Calculated properties

Within revPBE+D3, orthorhombic Ag2SO4 is found to have an E_f of -0.76 eV/atom. In the lab, it shows a formation enthalpy of -716 kJ/mol (298.15 K, evaluated thermochemical table).
zero-dimensional perovskite Cs4PbBr6 was studied in r2SCAN meta-GGA, where its V/N equals 43.7 Å³ per atom. Measurements on Cs4PbBr6 (R-3c) find a volume of 42.74 Å³/atom (293 K, diffraction).
Within r²SCANh, marcasite-type RuSb2 is found to have an E_f of -0.37 eV/atom. Measurements on it find a formation enthalpy of -50.4 kJ/mol (give or take 0.016, by direct synthesis calorimetry).
Within r²SCAN+D3, rutile MgF2 (P42/mnm) is found to have a C33 of 212 GPa, a C44 of 57.5 GPa and a C66 of 105 GPa. When it is measured, the C33 is 201 GPa (single crystal), the C44 is 55.2 GPa (single crystal, 298 K, ultrasonic pulse) and the C66 is 97.8 GPa (single crystal, 298 K, ultrasonic pulse).
tetragonal TlSe (on the r2SCAN+rVV10 structure) was studied in HSE06 with spin-orbit coupling, where its computed minimum direct band gap equals 0.88 eV. In the lab, TlSe (I4/mcm) shows a smallest direct gap of 0.99 eV (in the basal plane, polarised optical measurement).
Within DFT-LDA, YbAs (Fm-3m) is found to have a V/N of 22.2 Å³ per atom. When it is measured, the volume is 23.12 Å³/atom (diffraction).
ZrTe3O8 (Ia-3) was studied in B3LYP, where its E_f equals -1.68 eV/atom.
Within r²SCAN+rVV10, orthorhombic Ag2CrO4 is found to have a computed band-gap energy of 1.41 eV. Experiment gives it a band gap of 1.74 eV (orthorhombic, powder, UV-vis diffuse reflectance).
Within SCAN, L12 TmIn3 is found to have a lattice parameter along the a axis of 4.549 angstrom. In experiments on TmIn3 (Pm-3m), a = 4.549 Å (diffraction).
Within HSE06 hybrid DFT, B2 TiNi (Pm-3m) is found to have a magnetization M of 1.00 Bohr magnetons per atom.
Within optB88-vdW, C14 NbFe2 is found to have a magnetization M of 0.14 Bohr magnetons per atom.
Within G0W0 from HSE06, Na2Ga2GeS6 (Fdd2) (on the r2SCAN structure) is found to have a computed band-gap energy of 4.73 eV. As measured, it has a band gap of 3.29 eV (orthorhombic).
Cs2MgSn3Se8 (P2_12_12_1) (on the r2SCAN+rVV10 structure) was studied in B3LYP (remark: it relaxed far from the starting structure), where its computed band-gap energy equals 2.45 eV. When Cs2MgSn3Se8 (P212121) is measured, the band gap is 1.92 eV (orthorhombic).
Within r²SCAN+rVV10, Heusler LiPd2Ge (Fm-3m) is found to have an E_f of -0.58 eV/atom.
CaGa2O4 (Pna21) was studied in r²SCAN+D4, where its V/N equals 12.9 Å³ per atom. In experiments on CaGa2O4 (Pna21), the volume is 12.69 Å³/atom (diffraction).
Nd10OSe14 (I4_1/acd) was studied in revPBE (remark: 4f levels left out), where its computed minimum direct band gap equals 1.52 eV.
Within r2SCAN meta-GGA, A15 V3Ir (Pm-3n) is found to have an E_f of -0.56 eV/atom.
NaOsO3 (Pnma) was studied in HSEsol, where its spin moment per Os atom equals 1.18 μB. Experimentally, it has an ordered moment of 1 μB (perovskite, for Os).
rocksalt AgCl (Fm-3m) was studied in vdW-DF-cx, where its V/N equals 20.6 Å³ per atom. In the lab, it shows a volume of 21.33 Å³/atom (diffraction).
Ba2InSbSe5 (Cmc2_1) was studied in RPBE, where its E_f equals -1.14 eV/atom.
rock-salt NaF (Fm-3m) was studied in PBEsol, at 300 K with vibrations, on the crystal relaxed again in that, where its V/N equals 12.9 Å³ per atom. In the lab, it shows a volume of 12.44 Å³/atom (303 K, diffraction).
NaBaP3O9 (P2_12_12_1) was studied in DFT (PBE), where its lattice parameter along the a axis equals 5.896 angstrom, its b lattice parameter equals 11.268 angstrom and its lattice parameter c equals 12.481 angstrom. In the lab, it shows a = 5.785, b = 11.055, c = 12.278 Å (diffraction, on the paper's own axes).
Within DFT (PBEsol), hexagonal Mn3Ge (P6_3/mmc) is found to have a V/N of 11.6 Å³ per atom.
Within rVV10, α-SnSe (Pnma) is found to have a bulk modulus B of 29 GPa. Measurements on it find a bulk modulus of 31.1 GPa (alpha-SnSe, GeS type, orthorhombic Pnma, synchrotron powder XRD in DAC).